* L21 TiCu2Al, -1.5% axial strain in the [110] direction: vdW-DF2 calculated band gap 0.00 eV
* K2CuAuO4 [No. 38]: r2SCAN+rVV10 calculated band gap 0.79 eV
* Sc3Pd2Ni [No. 123], -1% axial strain in the [110] direction: r2SCAN+SOC calculated band gap 0.00 eV
* Ca2BN2I [No. 166]: MS-B86bl calculated band gap 3.15 eV
* NiAs-type IrSn [No. 194], (11-20) biaxial strain, ε = +1.5%: optB88-vdW calculated band gap 0.00 eV
* B2 PtAl: HSE06 hybrid DFT calculated band gap 0.00 eV [observed: PtAl (P213): band gap = 0 eV (a metal, no gap)]
* Cu2InGaW4O16 [No. 5]: mBJ calculated band gap 0.84 eV
* GeSi5C6 [No. 157], keeping the SnSi5C6 lattice: evGW0@r2SCAN calculated band gap 3.24 eV
* Ni3Ge [No. 194], keeping the Ni3Sn lattice: BEEF-vdW calculated band gap 0.00 eV
* Al2SbAs [No. 115]: LC-ωPBE calculated band gap 5.39 eV
* In3AlN2As2 [No. 8], keeping the Ga3AlN2As2 lattice: DFT-LDA calculated band gap 0.00 eV
* FeTaSe3 [P21/m]: HSE12 (remark: not the ground state) calculated band gap 0.00 eV
* NaLi3O2 [No. 115]: HSEsol calculated band gap 5.44 eV
* CsNa2Bi [No. 59]: DFT-LDA (remark: doubtful: the gap is so narrow that the bands may be crossed or inverted) calculated band gap 0.04 eV
* Ca2BiBr [No. 166], +1% axial strain in the [0001] direction: DFT (PBEsol) calculated band gap 0.49 eV
* La4Se3SCl4 [No. 6]: M08-HX calculated band gap 4.39 eV
* Cs2PoI6 [No. 87], (001) biaxial strain, ε = +3%: HSE06 hybrid DFT calculated band gap 2.02 eV
* Ag2SiS3 [No. 9], -3% axial strain in the [010] direction: AM05 calculated band gap 1.43 eV
* La3AlO [Pm-3m], +2.25% shear strain between [110] and [001]: mBEEF calculated band gap 0.00 eV
* delafossite CuScO2 [No. 166]: HSE06 hybrid DFT (remark: doubtful: the cell isn't fully relaxed) calculated band gap 0.00 eV [observed: optical gap = 3.88 eV (3-layer polytype, powder, UV-vis absorption spectra)]
* Sn2HgZn3Te6 [No. 156]: r2SCAN meta-GGA calculated band gap 0.18 eV
* NaScS2 [No. 160]: DFT (PBEsol) calculated band gap 1.57 eV
* Ga3AlSbAs3 [No. 6]: r2SCAN meta-GGA calculated band gap 0.58 eV
* YZrAl6 [No. 187]: r2SCAN+SOC calculated band gap 0.00 eV